Simulation summary

Calculations on Ru2CoAgAl6 (Amm2, No. 38) (at 5 GPa) with HSE06 yield a mean atomic volume of 13.3 Å3/atom.
Calculations on A15 V3Co (-2% biaxial strain in the (110) plane) with PET-OMat-S (machine-learned potential) yield a mean atomic volume of 12.3 Å3/atom.
With r2SCAN, we obtain for In4AlP3Bi2 (I-4m2, No. 119) a mean atomic volume of 29.2 Å3/atom.
Calculations on ZrTiMoPd (P4mm, No. 99) with optB88-vdW yield a mean atomic volume of 17.2 Å3/atom.
Calculations on Sr2CaIn2As4 (C2/m) with PET-MAD-S 1.6 (machine-learned potential) yield a mean atomic volume of 27.2 Å3/atom.
Calculations on TaNbRu2Cu4 (Pmm2, No. 25) with PET-OMAD-S (machine-learned potential) yield a mean atomic volume of 13.5 Å3/atom.
Calculations on EuFCl (P4/nmm, No. 129) (+1% uniaxial strain along [001]) with PBEsol yield a mean atomic volume of 18.6 Å3/atom.
Calculations on AlIrNiGa (F-43m, No. 216) with PET-OMat-S (machine-learned potential) yield a mean atomic volume of 13.3 Å3/atom.
With r2SCAN, we obtain for Ta6PdPt (Pm-3, No. 200) (-1.6% uniaxial strain along [111]) a mean atomic volume of 17.2 Å3/atom.
With PET-OMAD-S (machine-learned potential), we obtain for Si3C2Ge (C222) a mean atomic volume of 13.3 Å3/atom.
With SOGGA, we obtain for Cd2Hg3Se2TeS2 (Pm, No. 6) a mean atomic volume of 28.0 Å3/atom.
Calculations on Sc4Ag2LiAl (R-3m, No. 166) with PET-OMat-S (machine-learned potential) yield a mean atomic volume of 20.3 Å3/atom.
With PBEsol, we obtain for ordered Sn0.5625Si0.4375 (P3m1, No. 156) (at 6 GPa) a mean atomic volume of 25.3 Å3/atom.
With r2SCAN, we obtain for PbZnTe2 (R-3m, No. 166) (at 0.5 GPa) a mean atomic volume of 28.5 Å3/atom.
Calculations on ZrTiIr (Imma) with r2SCAN yield a mean atomic volume of 17.5 Å3/atom.
Calculations on Cu2In2Te3S (C2, No. 5) (+1.6% uniaxial strain along [001]) with HSE06 yield a mean atomic volume of 28.2 Å3/atom.
With EAM (force field), we obtain for TiTa2Mo (Immm, No. 71) a mean atomic volume of 17.2 Å3/atom.
With PBEsol, we obtain for Ag5Cu3 (Amm2, No. 38) a mean atomic volume of 14.7 Å3/atom.
Calculations on ordered Hf0.25Ti0.75O2 (Cm, No. 8) (+1% biaxial strain in the (100) plane) with r2SCAN yield a mean atomic volume of 12.1 Å3/atom.
Calculations on ScTi2In3 (Cmmm, No. 65) with PBEsol yield a mean atomic volume of 19.4 Å3/atom.
Calculations on CSe2 (Pa-3, No. 205) with r2SCAN+D3(BJ) yield a mean atomic volume of 29.9 Å3/atom.
With PBEsol, we obtain for CrMnCo4Al2 (R-3m) a mean atomic volume of 11.2 Å3/atom.
Calculations on Ta2SnSe4 (Imm2) with r2SCAN yield a mean atomic volume of 24.0 Å3/atom.
Calculations on ordered Zr0.5Ti2.5S4 (Cmmm, No. 65) with r2SCAN yield a mean atomic volume of 17.2 Å3/atom.
With SG4, we obtain for RuB (Immm, No. 71) a mean atomic volume of 10.1 Å3/atom.
Calculations on Mo2SnS3Se3 (P3m1, No. 156) with r2SCAN+rVV10 yield a mean atomic volume of 21.0 Å3/atom.
Calculations on CsMg2I5 (C2) with PBEsol yield a mean atomic volume of 43.1 Å3/atom.
Calculations on W3Pb (Pm-3n, No. 223) (+0.5% biaxial strain in the (111) plane) with EAM (force field) yield a mean atomic volume of 19.1 Å3/atom.
Calculations on tetradymite-type Bi2Se2Te (+4.5% biaxial strain in the (11-20) plane) with r2SCAN+D3(BJ) yield a mean atomic volume of 33.0 Å3/atom. When unstrained Bi2Se2Te (R-3m) is measured, the volume is 29.43 Å³/atom (diffraction).
Calculations on ScNiCr2O6 (R3, No. 146) (-3.6% uniaxial strain along [11-20]) with PBEsol yield a mean atomic volume of 9.7 Å3/atom.
Calculations on Ta2NbN3 (P-6, No. 174) (-1.5% biaxial strain in the (0001) plane) with PBEsol yield a mean atomic volume of 11.0 Å3/atom.
Calculations on Ti2SnPtS8 (P2/m, No. 10) (-1% biaxial strain in the (001) plane) with r2SCAN+D3(BJ) yield a mean atomic volume of 20.0 Å3/atom.